Computed values

compound & space group & system & method & remark & result & experiment \\
\hline
AlB$_2$As$_3$ (100) & I$\bar{4}$m2 & 3.5 Å thick film & HSE12s & - & ionization potential 5.19 eV & - \\
CoAl$_3$ & P$\bar{3}$m1 & - & SevenNet-l3i5 (machine-learned potential) & - & volume 14.4 A^3/atom & - \\
ZnSnF$_6$ (10$\bar{1}$0) & R$\bar{3}$ & 7.6 Å thick film & sX-LDA & - & CBM depth below vacuum 6.43 eV & - \\
SrPd$_4$Si & Pmma & neutral Si-site vacancy (V$_\text{Si}$), 24-atom simulation cell & DFT-r2SCAN & - & average DOS within approximately ±0.4 eV of the Fermi level 0.422 states/eV per atom & - \\
TiPt2Zn2 & C2/m & (001) surface, 8.8 Å film & DFT-HSE06 & - & workfunction 4.63 eV & - \\
ZrPtGe & Pnma & - & DFT-r2SCAN & - & ρ 11.60 g cm⁻³; nearest-neighbor distance averaged over all atoms 2.617 Å; cell length a 6.695 Å; unit-cell parameter b 3.988 Å; length of lattice vector c 7.698 Å; average distance from Ge to its 9 nearest neighbors 2.713 Å & a = 6.658, b = 3.975, c = 7.665 Å (295 K, diffraction, on the paper's own axes) \\
Hf2TiNi4Si4 & Immm & neutral Hf vacancy, 33-atom cell & r²SCAN+rVV10 & - & average DOS within approximately ±0.4 eV of the Fermi level 0.493 states/eV per atom & - \\
Na$_2$HOBr (010) & P2$_1$/m & 5.6 Å thick film & DFT (LDA) & - & CBM depth below vacuum 2.42 eV & - \\
GaP (0001) & R$\bar{3}$m & 12.7 Å thick film & DFT-HSE06 & doubtful: the k-mesh, or the interpolation on it, may be too coarse & workfunction 4.43 eV & GaP (F-43m): work function 4.8 eV \\
L21 FeCo$_2$Ge & - & - & MS-B86bl & - & average DOS within approximately ±0.4 eV of the Fermi level 0.559 states/eV per atom; spin polarisation of the electronic states near the Fermi level -43.31 %; maximum local spin moment 3.039 μB & - \\
stannite Cu$_2$CdGeS$_4$ (100) & - & 5.5 Å thick film & DFT-r2SCAN & - & CBM depth below vacuum 4.64 eV & - \\
FeRh$_2$Se$_4$ & P$\bar{1}$ & Au incorporated on the Fe sublattice (Au$_\text{Fe}$), 1 in every 4 substituted & PBE0 & doubtful: the moment doesn't fit the electron count, so bands are partly filled on this k-mesh & computed electronic gap between occupied and empty levels 0.000 eV; total magnetic moment per cell 4 μB; maximum local spin moment 3.461 μB & - \\